First-principles data

At the HSE06 level, LaScNi2Sn2 (P-3m1) (+1.5% shear strain between [11-20] and [0001]) shows a computed E_gap of 0.0 eV.

At the r2SCAN level, SrCaYAgSe4 (P2/m) (+0.8% biaxial strain in the (001) plane) (remark: without LO-TO splitting) shows a maximum zone-center phonon frequency (no LO-TO splitting) of 225 1/cm.

According to PET-OMat-S (machine-learned potential), beta-silicon nitride (P63/m, #176) (+2% [0001] uniaxial strain) has an atomic volume of 11 Å³ per atom. Experiment gives unstrained Si3N4 (P63/m) a volume of 10.39 Å³/atom (200 K, diffraction).

At the HSE12 level, copper chromium diselenide (R3m, #160) (pressure: 15 GPa) shows a largest on-site spin moment of 2.999 μB.